DFT results

Li2PdO2 (C2) by r²SCAN (remark: doubtful: it includes the strain energy of another functional's geometry) → energy relative to the ordered Immm structure 113.4 meV per atom
orthorhombic HoTiFe11 (Imm2) by GGA-PBE → formation energy -0.1 eV atom⁻¹
InGa2AlO6 (R3) by HSE06@PBE → theoretical VBM–CBM gap 4.3 eV
cubic diamond (C), (111) plane strained biaxially by -1.5% by GGA-PBE → static dielectric constant κ 6 [lab value: unstrained C (diamond, Fd-3m): static permittivity 5.87 (300 K, type I)]
monoclinic NaCu3Ru2S6 (C2/m) by GGA-PBEsol → density of electronic states g(E) within roughly 0.4 eV on either side of the Fermi level 0.520 states/eV per atom
HfTaNb5N7 (Cm) by GGA-PBE → formation energy -1.3 eV atom⁻¹
tetragonal Ba2TiPbO6 (P4/mmm) by SevenNet-l3i5 (machine-learned potential) → lowest zone-centre optic mode frequency (negative when imaginary) -331.5 cm⁻¹
hexagonal WS2 (P63/mmc), (0001) plane strained biaxially by -2.4% by PBE+D3(BJ) → unit cell dimension a 3.078 Å, cell parameter along the c axis 12.23 Å, volumetric mass density 8.208 g/cc, average distance from each atom to its closest neighbor 2.393 Å, shortest bond length from W to its first coordination sphere 2.393 Å, longest W bond length in the first coordination shell 2.393 Å [lab value: unstrained WS2 (tungstenite, P63/mmc): a = 3.154, c = 12.362 Å; unstrained WS2 (tungstenite, hexagonal, P63/mmc): density 7.5 g/cm³ (283 K)]
trigonal MgI2O6 (P3), under biaxial strain of +1.6% in the (0001) plane, other dimensions fixed by PBE+D3(BJ) → average distance from each atom to its closest neighbor 1.869 Å, shortest bond length from O to its first coordination sphere 1.836 Å, longest O bond length in the first coordination shell 2.097 Å
Zr2CSn MAX phase (P63/mmc), (0001) plane strained biaxially by +0.75% by GGA-PBE → density of electronic states g(E) within roughly 0.2 eV on either side of the Fermi level 0.390 states/eV per atom
monoclinic MnFe4Co3 (Pm) by MEAM (force field) → V/N 12 Å³/atom
tetragonal ordered Ba0.5Sr0.5Si2 (I-4m2) by GGA-PBEsol → unit cell dimension a 4.497 Å, cell parameter along the c axis 13.92 Å, volumetric mass density 3.979 g/cc, average distance from each atom to its closest neighbor 2.635 Å, shortest bond length from Si to its first coordination sphere 2.310 Å, longest Si bond length in the first coordination shell 2.521 Å
tetragonal La4PbSb2 (I-42d), (001) plane strained biaxially by +1.6% by SevenNet-0 (machine-learned potential) → V/N 34 Å³/atom
orthorhombic Hf4CO3 (Pmmm) by GGA-PBE → formation energy -1.9 eV atom⁻¹
trigonal ordered Cd0.5Mg0.5S (P3m1) by GGA-PBE → theoretical lowest direct bandgap 1.882 eV
hexagonal Li3P (P63/mmc), +1% biaxial strain in the (11-20) plane by MACE-MPA-0+D3(BJ) (machine-learned potential) → lowest zone-centre optic mode frequency (negative when imaginary) 130.0 cm⁻¹
Ti2TaWCo8 (R3m), -1% biaxial strain in the (0001) plane by GGA-PBE → unit cell dimension a 4.654 Å, cell parameter along the c axis 23.20 Å, volumetric mass density 10.67 g/cc, average distance from each atom to its closest neighbor 2.452 Å, shortest bond length from Ta to its first coordination sphere 2.697 Å, longest Ta bond length in the first coordination shell 2.910 Å
trigonal ordered In0.5Al0.5N (P3m1), +0.75% strain applied along the [1-100] axis by PET-OMat-S (machine-learned potential) → strain energy 0.495 meV per atom, σ_uniaxial (tensile > 0) 1.593 GPa
rhombohedral ordered Hf0.4Zr0.6O2 (R-3m), -2% strain applied along the [0001] axis by GGA-PBE → theoretical VBM–CBM gap 3.4 eV
trigonal Sn5Si7 (P3m1) by PW91 (remark: doubtful: it includes the strain energy of another functional's geometry) → formation energy 0.2 eV atom⁻¹
cubic AlF3 by PBE+D3(BJ) → V/N 12 Å³/atom [lab value: AlF3 (R-3c): volume 10.92 Å³/atom (diffraction)]
rhombohedral Co3SeSn2O (R3m) by GGA-PBEsol → volumetric mass density 8.279 g/cc, average distance from each atom to its closest neighbor 2.154 Å, unit cell dimension a 5.289 Å, cell parameter along the c axis 12.65 Å, mean distance between the oxygen site and the 3 closest atoms 1.891 Å
orthorhombic Os2B3C (Pmn21), at 8 GPa by r²SCAN → density of electronic states g(E) within roughly 0.4 eV on either side of the Fermi level 0.334 states/eV per atom
tetragonal ordered Na0.5Li0.5H (P4/mmm), (001) plane strained biaxially by -2% by PBE+D3(BJ) → V/N 10 Å³/atom
ScCd2VO6 (Cmc21) by r²SCAN → net magnetization 0.0 μB per atom
tetragonal ordered Sn0.5Si0.5O2 (P-421m) by HSEsol → theoretical VBM–CBM gap 3.5 eV
rhombohedral FeZrO3 (R-3) by GGA-PBEsol (remark: not the ground state) → volumetric mass density 5.644 g/cc, average distance from each atom to its closest neighbor 2.057 Å, unit cell dimension a 5.382 Å, cell parameter along the c axis 13.73 Å, mean distance between the iron site and the 6 closest atoms 2.119 Å
NbWMo2Se8 (Pmm2), +1.6% biaxial strain in the (010) plane by PBE+D3(BJ) (remark: doubtful) → density of electronic states g(E) within roughly 0.4 eV on either side of the Fermi level 0.256 states/eV per atom
monoclinic SnReS2Se2 (P2/m) by LDA (remark: doubtful: it includes the strain energy of another functional's geometry) → formation energy -0.3 eV atom⁻¹
orthorhombic NbWMo2S8 (Pmm2) by WC → density of electronic states g(E) within roughly 0.4 eV on either side of the Fermi level 0.289 states/eV per atom
rhombohedral ZrSiC2 (R3m) by PET-OMAD-S+D3(BJ) (machine-learned potential) → modulus of rigidity (Hill average) 54.71 GPa, polycrystalline Young's modulus (Hill) 147.9 GPa, C11 282.0 GPa, C12 91.89 GPa, C13 105.4 GPa, C33 337.0 GPa
hexagonal TaN (P63/mmc) by r²SCAN+rVV10 → V/N 11 Å³/atom [lab value: volume 9.89 Å³/atom (diffraction)]